Simulation summary

crystal  symmetry  case  theory  remark  volume [Å³ per atom]  expt.
KLi3Ta4O12  Im-3  -  r²SCAN  -  11.0  -
ordered Mg0.4Zn0.6Te  #44  -  GGA-PBEsol  -  30.0  -
In2GaP2As  Immm  -  PET-OMat-S (machine-learned potential)  -  20.6  -
Fe2MnB2  P4/mbm  -  r²SCAN  doubtful  8.9  -
C6H10N4O  #2  0.5 GPa  rVV10  -  9.5  C6H10N4O (P-1) at ambient pressure: volume 10.34 Å³/atom (123 K, diffraction)
Pb3O4  #55  -  SevenNet-l3i5 (machine-learned potential)  -  17.8  Pb3O4 (P42/mbc): volume 18.20 Å³/atom (293 K, diffraction)
Ca2ZnO3  #71  -  rigid-ion Morse (force field)  -  12.2  -
CS14  #166  -  PET-MAD-S 1.6+D3(BJ) (machine-learned potential)  -  25.7  volume 25.30 Å³/atom (diffraction)
Rb2TlCl5  #107  -  AM05  -  36.1  -
Sr4ZnCdSi4O2S12  #81  uniaxial strain ε = +3% along [100]  MACE-MPA-0 (machine-learned potential)  -  23.7  -
C6H8N8O8  #12  6 GPa  PET-OMAD-S+D3(BJ) (machine-learned potential)  -  7.8  C6H8N8O8 (C2/m) at ambient pressure: volume 9.69 Å³/atom (294 K, diffraction)
TiTa2NiSi4  #6  -  HSE  -  14.5  -
CsTaCl3  #194  -  GGA-PBEsol  -  26.4  -
Hf3Sc3CoSb2  #189  -  LDA  -  20.0  -
ordered NiS0.5Se0.5  #115  -  WC  -  16.9  -
Mg2Pb3S3Se2  #44  -  GGA-PBEsol  -  23.7  -